Computed values

r2SCAN gives cementite (Fe₃C) a ΔHf of 0.16 eV/atom. When it is measured, the formation enthalpy is 5.98 kcal/mol (orthorhombic, 298 K).
r2SCAN predicts that CeBeB₅ (cerium beryllium boride) (space group I4/mmm) has a ΔHf of -0.39 eV/atom.
HSE06 gives BaCd(SO₄)₂ (space group C2) a ΔHf of -1.89 eV/atom.
r2SCAN predicts that the Na-Au compound NaAu₂ (space group P6₃/mmc) has a ΔHf of -0.36 eV/atom.
PBE predicts that η-MgZn₂ has a ΔHf of -0.14 eV/atom. Measurements on it find a formation enthalpy of -32.7 kJ/mol (MgZn2 type (C14), 298 K).
r2SCAN gives CeOF₂ (space group P6₃/mmc) a ΔHf of -3.88 eV/atom.
HSEsol predicts that NaAcS₂ (sodium actinium sulfide) (space group R3̄m) has a ΔHf of -2.01 eV/atom.
PBE predicts that the Ba-Cu-Sn compound BaCuSn₃ (space group I4mm) has a ΔHf of -0.40 eV/atom.
r2SCAN predicts that RhPtGe (rhodium platinum germanide) (space group Pnma) has a ΔHf of -0.44 eV/atom.
PBE gives ScZrCoNiGa₂ (space group Pmn2₁) (spin-restricted) a ΔHf of -0.59 eV/atom.
r2SCAN gives Li₅Au₄O₈F (space group C2/m) a ΔHf of -1.18 eV/atom.
r2SCAN gives the Mn-Rh-Pt-Sn compound MnRhPtSn (space group I4̄m2) a ΔHf of -0.57 eV/atom.
PBE predicts that α-BaZn₂P₂ has a ΔHf of -0.72 eV/atom.
r2SCAN gives KSrIr4Ge4 (space group P4/mmm) (no spin) a ΔHf of -0.55 eV/atom.
PBE predicts that TaS₂ (tantalum sulfide) (space group P6₃/mmc) (spin-restricted) has a ΔHf of -1.06 eV/atom. Measurements on TaS2 (P63/mmc) find a formation enthalpy of -1.223 eV/atom (powder, Kubaschewski's thermochemical tables).
r2SCANh gives InAl2P3 (space group P3m1) a ΔHf of -0.62 eV/atom.